First-principles data

Within DFT (PBEsol), Sc₄La₂As₂S in Cm, #8 is found to have a bulk modulus of 61 GPa. Within PET-OMAD-S (machine-learned potential), the scandium palladium arsenide ScPd₄As₂ in P4₂/mnm, #136 is found to have a bulk modulus of 142 GPa. Within MACE-MPA-0 (machine-learned potential), ordered CaPbTe₀.₅S₁.₅ in I4/mmm, #139 is found to have a bulk modulus of 50 GPa. the V-Rh compound VRh₈ in I4/mmm, #139 was studied in PET-OMAD-S (machine-learned potential), where its bulk modulus equals 273 GPa. the Ba-Sr-Ca compound Ba₄Sr₂Ca₃ in C2/m, #12 was studied in PET-OMat-S (machine-learned potential), where its bulk modulus equals 10 GPa. HfSi₂C₃ in Imm2, #44 was studied in DFT (PBEsol), where its bulk modulus equals 191 GPa. Within MACE-MPA-0 (machine-learned potential), Ge₂Te₂S in Cmc2₁, #36 is found to have a bulk modulus of 32 GPa. the cobalt nickel arsenide CoNiAs in Pnma, #62 was studied in MACE-MPA-0 (machine-learned potential), where its bulk modulus equals 181 GPa. Within DFT (PBEsol), Sr₂Ba₂S₃O in I4/mmm, #139 is found to have a bulk modulus of 53 GPa. ordered Mg₀.₂Cd₀.₄Zn₀.₄Se in R3m, #160 was studied in MACE-MPA-0 (machine-learned potential), where its bulk modulus equals 46 GPa. ordered Cd₀.₅Zn₀.₅GeAs₂ in I4̄, #82 was studied in r2SCAN meta-GGA, where its bulk modulus equals 65 GPa. Within PET-MAD-S 1.6 (machine-learned potential), the Hf-Zr-Ru compound HfZr₂Ru₃ in P3̄m1, #164 is found to have a bulk modulus of 130 GPa. the Ni-Al compound NiAl₁₂ in Im3̄, #204 was studied in MACE-MPA-0 (machine-learned potential), where its bulk modulus equals 79 GPa. Within r2SCAN meta-GGA, ordered Ga₀.₅Al₀.₅P₀.₂₅As₀.₇₅ in Pmm2, #25 is found to have a bulk modulus of 78 GPa. the lead cadmium tin sulfide PbCdSnS₃ in P3m1, #156 was studied in DFT (PBEsol), where its bulk modulus equals 68 GPa. Within r2SCAN meta-GGA, the Ti-Mn-Fe compound Ti₂MnFe in P4/mmm, #123 (remark: doubtful) is found to have a bulk modulus of 39 GPa. Within SevenNet-0 (machine-learned potential), the titanium tungsten nickel silicide TiWNi₂Si₂ in P2₁/m, #11 is found to have a bulk modulus of 204 GPa. CdPSe₂S in C2/m, #12 was studied in PET-OMat-S+D3(BJ) (machine-learned potential), where its bulk modulus equals 26 GPa. Na4NpO5 in I4/m was studied in MACE-MPA-0 (machine-learned potential), where its bulk modulus equals 46 GPa. Zn4SSePoTe in I-4 was studied in PET-MAD-S 1.6 (machine-learned potential), where its bulk modulus equals 54 GPa. the magnesium beryllium zinc oxide MgBeZn₂O₄ in I4̄2m, #121 was studied in SevenNet-l3i5 (machine-learned potential), where its bulk modulus equals 142 GPa. Within DFT (PBEsol), the barium nickel palladium phosphide Ba₂NiPd₃P₈ in P4̄m2, #115 is found to have a bulk modulus of 105 GPa. Within PET-OMat-S+D3(BJ) (machine-learned potential), the mercury selenide HgSe in Pnma, #62 is found to have a bulk modulus of 23 GPa. In the lab, HgSe (F-43m) shows a bulk modulus of 50 GPa. VMn₂GeN in I4/mcm, #140 was studied in PET-OMat-S (machine-learned potential), where its bulk modulus equals 132 GPa. TaWMoSi6 in I4mm was studied in DFT (PBEsol), where its bulk modulus equals 214 GPa. Within DFT (PBEsol), the scandium aluminum tantalum oxide ScAlTa₂O₈ in Cmmm, #65 is found to have a bulk modulus of 211 GPa. GaMn₂ZrHf₃Sb₂ in Amm2, #38 was studied in r2SCAN meta-GGA (remark: not the ground state), where its bulk modulus equals 93 GPa. the yttrium scandium silver sulfide YSc₂Ag₃S₆ in P31m, #157 was studied in HSE06 hybrid DFT, where its bulk modulus equals 66 GPa. Within DFT (PBEsol), PbCd2Se3 in C2/c is found to have a bulk modulus of 63 GPa. Within SG4, the Mg-Ag-Pd-Zn compound Mg₂AgPd₃Zn₂ in Fmmm, #69 is found to have a bulk modulus of 122 GPa. Co2PtPd in P4/nmm was studied in DFT (PBEsol), where its bulk modulus equals 235 GPa. the Sr-Pd-Ga compound Sr₂Pd₆Ga in C2/m, #12 was studied in r2SCAN meta-GGA, where its bulk modulus equals 98 GPa.